crystal; space group; experimental value; theory; remark; result
Ru₂FeSi; R3̄m, rhombohedral; -; the RPA on formation and cohesion (on r2SCAN's orbitals); -; "E_f (RPA) -0.321 eV/atom; RPA atomization energy per atom 5.78 eV/atom"
Y₂Co₃Al₉; Cmcm, orthorhombic; -; the RPA on formation and cohesion (on r2SCAN's orbitals); from ferromagnetic hcp Co; E_f (RPA) -0.58 eV/atom
Li5PS; P63/mmc; -; the RPA on formation and cohesion (on r2SCAN's orbitals); -; "E_f (RPA) -1.11 eV/atom; RPA atomization energy per atom 3.00 eV/atom"
SrZn2O3; Cmc21; -; the RPA on formation and cohesion (on r2SCAN's orbitals); -; "E_f (RPA) -2.15 eV/atom; RPA atomization energy per atom 4.00 eV/atom"
BaCa2Ti2O7; I4/mmm; -; the RPA on formation and cohesion (on r2SCAN's orbitals); from hcp Ti; E_f (RPA) -3.322 eV/atom
Ti₄Os₃Be; P4/mmm, tetragonal; -; the RPA on formation and cohesion (on r2SCAN's orbitals); from hcp Ti; E_f (RPA) -0.58 eV/atom
hexagonal La2O3; P-3m1; formation enthalpy -1793.7 kJ/mol (A-type, 298 K); the RPA on formation and cohesion (on r2SCAN's orbitals); -; E_f (RPA) -3.60 eV/atom
CaMg2P2; P-3m1; -; the RPA on formation and cohesion (on r2SCAN's orbitals); -; "E_f (RPA) -1.14 eV/atom; RPA atomization energy per atom 3.34 eV/atom"
YPt₂B; P6₂22, hexagonal; -; the RPA on formation and cohesion (on r2SCAN's orbitals); -; "E_f (RPA) -1.04 eV/atom; RPA atomization energy per atom 6.30 eV/atom"
cubic cadmium sulfide; F4̄3m, cubic; "formation enthalpy -148 kJ/mol (give or take 0.022, at 298 K, by oxide melt solution calorimetry); CdS (P63mc): cohesive energy 2.84 eV per atom (heats of formation)"; the RPA on formation and cohesion (on r2SCAN's orbitals); -; "E_f (RPA) -0.78 eV/atom; RPA atomization energy per atom 2.66 eV/atom"
Mg₂VO₃; Immm, orthorhombic; -; the RPA on formation and cohesion (on r2SCAN's orbitals); from bcc V and O2 molecules; E_f (RPA) -2.693 eV/atom
Ag₂MgSiTe₄; I4̄2m, tetragonal; -; the RPA on formation and cohesion (on r2SCAN's orbitals); -; "E_f (RPA) -0.34 eV/atom; RPA atomization energy per atom 2.86 eV/atom"